Calculated properties

| Crystal | Space group | System | observed | Functional | Remark | Debye temperature from elastic wave velocities [K] |
|---|---|---|---|---|---|---|
| face-centered cubic cobalt | - | - | Debye temperature = 410 K (cubic) | RPBE | - | 481.7 |
| Al₅As₄Sb | Cm, no. 8 | - | - | MACE-MPA-0 (machine-learned potential) | - | 334.1 |
| ZrMoN₂ | P6̄m2, no. 187 | - | - | DFT (PBEsol) | - | 452.4 |
| B1 zinc telluride | - | - | ZnTe (F-43m): Debye temperature = 225.3 K (from elastic constants, ultrasonic elastic constants at low temperature) | PET-OMat-S (machine-learned potential) | - | 232.5 |
| titanium (Ti) | P6/mmm, no. 191 | - | Ti (P63/mmc): Debye temperature = 430 K (approximate) | GFN1-xTB (tight binding) | - | 389.4 |
| Al₅P₄As | Cm, no. 8 | - | - | PET-OMAD-S (machine-learned potential) | - | 474.8 |
| Ca₃ZnO₄ | R3̄m, no. 166 | - | - | MACE-MPA-0 (machine-learned potential) | - | 475.7 |
| In₄PAs₃ | Pc, no. 7 | - | - | MACE-MPA-0 (machine-learned potential) | - | 228.4 |
| CuGaTe2 | P4/mmm | - | CuGaTe2 (I-42d): Debye temperature = 226.2 K (extrapolated to 0 K) | PET-MAD-S 1.6 (machine-learned potential) | - | 233.6 |
| NiMo | P4/mmm | - | - | DFT (PBE) | - | 430.5 |
| CsCl-type FeCo | - | - | - | DFT (PBEsol) | - | 504.6 |
| In₂B₂P₃As | Pm, no. 6 | - | - | PET-OMat-S (machine-learned potential) | - | 301.6 |
| In2Ga3N2As3 | Imm2 | - | - | PET-OMAD-S (machine-learned potential) | - | 320.4 |
| bismuth thiophosphate (BiPS₄) | I4̄, no. 82 | - | - | DFT-LDA | - | 168.7 |
| SiGe | P-6m2 | - | - | r2SCAN meta-GGA | - | 475.2 |
| TiNbC₂ | P4/mmm, no. 123 | - | - | r2SCAN meta-GGA | - | 873.6 |
| Al₄P₂AsSb | R3m, no. 160 | - | - | r²SCAN+SOC | - | 423.6 |
| SrCdO₂ | R3̄m, no. 166 | - | - | DFT-LDA | doubtful | 363.9 |
| NiAs-type CuSn | - | - | - | DFT (PBEsol) | - | 278.0 |
| In₂PAs | Pmn2₁, no. 31 | - | - | PET-OMat-S (machine-learned potential) | - | 260.1 |
| TaNbC₂ | P4/mmm, no. 123 | - | - | r2SCAN meta-GGA | - | 636.1 |
| Ga₅PAs₄ | R3m, no. 160 | - | - | SevenNet-0+D3(BJ) (machine-learned potential) | - | 273.5 |
| Li2SbPO6 | R-3 | - | - | DFT (PBEsol) | - | 781.5 |
| 2H-silicon carbide | P6₃mc, no. 186 | - | SiC (3C, F-43m): Debye temperature = 1200 K (quoted as acoustic-phonon Debye temperature, approximate) | optB88-vdW | - | 1152 |
| InAlAs2 | P3m1 | - | - | DFT (PBEsol) | - | 289.1 |
| Pt₅S₄ | P2₁/c, no. 14 | - | - | GFN1-xTB (tight binding) | - | 244.3 |
| Hf₃Si₃N₈ | R3, no. 146 | - | - | DFT (PBEsol) | - | 468.1 |
| Li₂PdO₂ | Immm, no. 71 | - | - | DFT (PBEsol) | - | 470.6 |
| Ba₂ZrHfO₆ | P4/mmm, no. 123 | - | - | DFT (PBE) | - | 494.0 |
| cristobalite-type AlPO4 | I-4 | - | AlPO4 (α-quartz type, P3121): Debye temperature = 492.5 K (298 K, from elastic constants, ultrasonic pulse) | BLYP | - | 445.9 |
| TiO2 | P42/mnm | on the lattice of SnO2 | unstrained TiO2 (rutile, P42/mnm): Debye temperature = 758 K | DFT (PBE) | - | 608.7 |
| MgZnSi2O6 | R3 | - | - | DFT-LDA | - | 787.1 |